First-principles data

- scheelite-type RbTcO4 [I41/a]: DFT (r2SCAN) volume 19 Å³/atom; vs lab value: volume 18.70 Å³/atom (diffraction)
- RbPbBr3 [Pnma]: r2SCAN+rVV10 density 5.11 g/cm³, energy above competing phases 2 meV/atom, cohesive energy 3.13 eV/atom
- Si: silicon with 1 Cu and 2 H added, and 1 Si removed, in charge state −1, structure abd01a: PBEsol energy from the start 0.01 eV
- RbCdAlF6 [F-43m]: DFT (r2SCAN) net moment 0.0 μB/atom